First-principles data

Within HSE06@PBE, BAlN$_2$ (P$\bar{4}$m2) ((001) biaxial strain, ε = -1.5%) is found to have a calculated minimum direct band gap of 4.575 eV.
hexagonal LaCl$_3$ (P6$_3$/m) (at 8 GPa) was studied in r2SCAN, where its calculated minimum direct band gap equals 4.565 eV. As measured, LaCl3 (P63/m) at ambient pressure has a band gap of 7.0 eV.
Within HSE06, SrZrO$_3$ (Imma) (lattice parameters set to SrRuO$_3$ values) is found to have a calculated minimum direct band gap of 5.506 eV.
wurtzite BeO (P63mc) was studied in GW (G0W0 from PBEsol), where its calculated minimum direct band gap equals 10.37 eV. When it is measured, the band gap is 10.59 eV (ground-state structure, not zinc-blende; at Γ).
HfO$_2$ (P4$_2$/nmc) ((001) biaxial strain, ε = -1.2%) was studied in HSE06@PBE, where its calculated minimum direct band gap equals 6.591 eV. Experiment gives unstrained HfO2 (monoclinic, P21/c) a smallest direct gap of 5.61 eV (powder, 300 K, diffuse reflectance).
Mg$_3$In$_2$GeO$_8$ (Cm) was studied in LDA, where its calculated minimum direct band gap equals 1.847 eV.
Within r2SCAN, RbOH (Cmcm) (+2% biaxial strain in the (001) plane) is found to have a calculated minimum direct band gap of 3.729 eV.
Within PBE0@PBE, an atomically thin sheet of CdTeMoO$_6$ (uniaxial strain ε$_{yy}$ = -3%, y in-plane and ⊥ shortest lattice vector) is found to have a calculated minimum direct band gap of 5.486 eV.
Within PBEsol0, AuLiTe4 (P2/c) is found to have a calculated minimum direct band gap of 1.781 eV.
Within PBEsol+U, HfZr2TiO8 (Pmm2) is found to have a calculated minimum direct band gap of 2.655 eV.
Within PBE, HfSiO$_4$ (I$\bar{4}$m2) is found to have a calculated minimum direct band gap of 4.064 eV.
Pb$_2$MgSeTe$_2$ (I4mm) was studied in r2SCAN, where its calculated minimum direct band gap equals 1.143 eV.
ordered Sc$_{0.5}$Al$_{0.5}$N (P4/mmm) ((110) biaxial strain, ε = +2%) was studied in GW (G0W0 from PBE), where its calculated minimum direct band gap equals 1.725 eV.
Within HSE06, Ga$_3$PAs$_2$ (Imm2) is found to have a calculated minimum direct band gap of 1.858 eV.
Ba$_2$LaTaO$_6$ (Pmm2) (at 2 GPa) was studied in HSE06@PBE, where its calculated minimum direct band gap equals 4.832 eV.
Within HSEsol, Na$_4$BN$_2$Cl (P4/mmm) (lattice parameters set to Cu$_4$BN$_2$Cl values) is found to have a calculated minimum direct band gap of 1.453 eV.